First-principles data

When BaSrCrO3 in Imm2, #44 is calculated with DFT-PBEsol (remark: not the ground state), the crystal density is 5.699 g cm⁻³, the average nearest-neighbor distance ⟨d_NN⟩ is 2.173 Å, the unit cell dimension a is 3.781 Å, the lattice parameter b is 3.841 Å, the cell length c is 13.04 Å and the average distance from the Cr site to its 4 nearest neighbors is 1.950 Å.
When Si3As4 in P-43m, #215 is calculated with DFT-PBE, the crystal density is 4.115 g cm⁻³, the average nearest-neighbor distance ⟨d_NN⟩ is 2.427 Å, the unit cell dimension a is 5.371 Å and the average distance from the Si site to its 4 nearest neighbors is 2.427 Å.
We ran DFT (r2SCAN) on Zn3As2 in Pn-3m and found that its crystal density is 5.720 g cm⁻³, its average nearest-neighbor distance ⟨d_NN⟩ is 2.536 Å, its unit cell dimension a is 5.857 Å and its average distance from the As site to its 6 nearest neighbors is 2.536 Å. Experimentally, it has a = 5.81 Å (diffraction). Experimentally, Zn3As2 (phase not stated) has a density of 5.53 g/cm³ (300 K).
We ran PBE+D3(BJ) on BiGaSe2Te in R3m, #160 and found that its crystal density is 7.047 g cm⁻³, its average nearest-neighbor distance ⟨d_NN⟩ is 2.797 Å, its unit cell dimension a is 4.047 Å, its cell length c is 28.12 Å and its average distance from the Bi site to its 6 nearest neighbors is 2.948 Å.
When HfTaSi2 in Pmmm is calculated with DFT (LDA), the crystal density is 10.86 g cm⁻³, the average nearest-neighbor distance ⟨d_NN⟩ is 2.625 Å, the unit cell dimension a is 3.654 Å, the lattice parameter b is 3.770 Å, the cell length c is 4.616 Å and the average distance from the Hf site to its 12 nearest neighbors is 2.849 Å.
When ZrTaNb4N6 in P3m1, #156 is calculated with DFT-PBE, the crystal density is 9.162 g cm⁻³, the average nearest-neighbor distance ⟨d_NN⟩ is 2.211 Å, the unit cell dimension a is 3.149 Å, the cell length c is 15.36 Å and the average distance from the Zr site to its 6 nearest neighbors is 2.279 Å.
We ran DFT-PBE on GaInPSb in Pmm2, #25 and found that its crystal density is 4.980 g cm⁻³, its average nearest-neighbor distance ⟨d_NN⟩ is 2.559 Å, its unit cell dimension a is 4.254 Å, its lattice parameter b is 4.314 Å, its cell length c is 6.127 Å and its average distance from the In site to its 4 nearest neighbors is 2.705 Å.
When CdZnNb2S7 in C2, #5 is calculated with DFT-PBEsol, the crystal density is 3.830 g cm⁻³, the average nearest-neighbor distance ⟨d_NN⟩ is 2.289 Å, the unit cell dimension a is 7.466 Å, the lattice parameter b is 10.77 Å, the cell length c is 6.408 Å and the lattice angle β of the conventional cell is 98.37 °.
When Ag4AlVO6 in F222, #22 is calculated with DFT-PBE, the crystal density is 6.729 g cm⁻³, the average nearest-neighbor distance ⟨d_NN⟩ is 1.988 Å, the unit cell dimension a is 7.872 Å, the lattice parameter b is 8.223 Å, the cell length c is 18.46 Å and the average distance from the Ag site to its 6 nearest neighbors is 2.617 Å.
When ScBN2 in P-6m2, #187 is calculated with rVV10, the crystal density is 2.347 g cm⁻³, the average nearest-neighbor distance ⟨d_NN⟩ is 1.841 Å, the unit cell dimension a is 3.188 Å and the average distance from the Sc site to its 3 nearest neighbors is 1.841 Å.
When PbAu2O4 in I41/a, #88 is calculated with DFT (r2SCAN), the crystal density is 10.98 g cm⁻³, the average nearest-neighbor distance ⟨d_NN⟩ is 2.103 Å, the unit cell dimension a is 6.267 Å, the cell length c is 10.25 Å and the average distance from the Pb site to its 8 nearest neighbors is 2.656 Å.
When 2H-SiC in P63mc (at 12 GPa, started as wurtzite) is calculated with DFT-PBEsol, the crystal density is 3.383 g cm⁻³, the average nearest-neighbor distance ⟨d_NN⟩ is 1.853 Å and the min. NN distance for Si is 1.853 Å. Experimentally, SiC (2H wurtzite, P63mc) at ambient pressure has a density of 3.2 g/cm³ (single crystal, X-ray density, X-ray diffraction).